First-principles data

With HSE06+D3(BJ), we obtain for monoclinic C2H8IN [C2/m, #12] an average electron effective mass of 0.77 m_0.

With HSE06, we obtain for rhombohedral LiNCO [R3m, #160] a calculated band gap of 6.34 eV.

In experiments on unstrained ZrO2 (Pca21), the volume is 11.28 Å³/atom (diffraction). Calculations on orthorhombic zirconium oxide [Pca21, #29] ((010) biaxial strain, ε = +1.5%) with rigid-ion Morse (force field) yield a V/N of 11.6 Å3/atom.

Calculations on tetragonal LaLiF4 (lanthanum lithium fluoride) [P4/mmm, #123] with WC yield a V/N of 14.0 Å3/atom.

With WC, we obtain for orthorhombic Na2SnI4 (sodium tin iodide) [Cmmm, #65] (remark: doubtful) a directionally averaged hole effective mass (harmonic mean) of 0.956 m_0.

With PBEsol, we obtain for rhombohedral intermetallic Rh4Fe [R-3m, #166] (under 4 GPa pressure) a V/N of 12.9 Å3/atom.

Experiment gives unstrained InF3 (VF3 type, R-3c) a = 5.419, c = 14.43 Å. With PBEsol, we obtain for rhombohedral indium(III) fluoride [R-3c, #167] ((0001) biaxial strain, ε = -0.75%) (remark: doubtful) a unit-cell edge length a of 5.305 Å and a lattice parameter c of 14.63 Å.

With PBEsol, we obtain for tetragonal ordered La2Ni3AuSi0.5Ge3.5 [I-42m, #121] a formation energy of -0.74 eV/atom.

Calculations on cubic HfMnIrGe (hafnium manganese iridium germanide) [F-43m, #216] with PBEsol yield a ν_VRH of 0.344, an isotropic aggregate VP of 4.784 km/s, a speed of sound (shear waves, polycrystal) of 2.330 km/s and an elastic Debye temperature θD of 320.4 K.

Calculations on MnNiAl2 [P4/mmm] with RPA@PBEsol (remark: doubtful: it includes the strain energy of another functional's geometry) yield a formation energy of -0.42 eV/atom.

With MGGAC, we obtain for WMoIr2Ru4 [Amm2] a mean density of states in a window of roughly ±0.2 eV centred on EF of 0.547 states/eV per atom.

With r2SCAN0, we obtain for CsGdSeS [P2/m] a calculated band gap of 3.40 eV.